When Sc3GaO (Pm-3m) is calculated with r²SCAN+D3(BJ)-ATM, the calculated band gap is 0.00 eV. We ran HSE06 on cubic KTaO$_3$ and found that its calculated band gap is 3.57 eV. In experiments on KTaO3 (Pm-3m), the band gap is 3.5 eV (perovskite, approximate). We ran HSE06 on ordered Na$_{0.5}$Rb$_{0.5}$BiO$_2$ (C2, #5) and found that its calculated band gap is 3.10 eV. When CsKPdH$_2$ (I4mm, #107) is calculated with DD-r²SCANH, the calculated band gap is 2.30 eV. When Na$_2$LiRhH$_6$ (P-3m1, #164) (under biaxial strain of +1.6% in the (0001) plane, other dimensions fixed) is calculated with PBEsol, the calculated band gap is 2.87 eV. When SnSb4Se7 (P-3m1) is calculated with HISS, the calculated band gap is 0.41 eV. When hexagonal Li3P (P63/mmc) is calculated with PBEsol, the calculated band gap is 0.59 eV. When Zn4SeS3 (P-43m) is calculated with B1WC, the calculated band gap is 2.85 eV. When ZrRuZn$_2$ (P4/mmm, #123) (with the lattice vectors of ZrRuAu$_2$) is calculated with OFR2, the calculated band gap is 0.00 eV. When SnO (Pca21) (at 4 GPa) is calculated with HISS (remark: doubtful: the cell's symmetry or starting geometry may have kept it from a lower structure), the calculated band gap is 2.22 eV. In the lab, SnO (P4/nmm) at ambient pressure shows a band gap of 0.7 eV. We ran r²SCAN+D3(BJ) on InGaSe2Te (Cm) (-2.25% biaxial strain in the (001) plane, other dimensions held) and found that its calculated band gap is 0.00 eV. When CaAl$_2$P$_2$ (R-3m, #166) (with the lattice vectors of CaAl$_2$As$_2$) is calculated with N12-SX, the calculated band gap is 0.73 eV. We ran GLLB-SC on wurtzite CdSe (P63mc) (+1% biaxial strain in the (10-10) plane) and found that its calculated band gap is 1.36 eV. Measurements on unstrained CdSe (hexagonal, P63mc) find a band gap of 1.7 eV. When Cd$_4$PbS$_5$ (R3m, #160) is calculated with HSE06, the calculated band gap is 2.13 eV. When PdTeO3 (P21/m) (+1% biaxial strain in the (001) plane) is calculated with LDA, the calculated band gap is 0.52 eV. We ran r²SCAN+D3(BJ) on ordered Cs$_{0.5}$K$_{0.5}$Ga$_{0.5}$In$_{0.5}$Cl$_3$ (R3, #146) and found that its calculated band gap is 2.04 eV.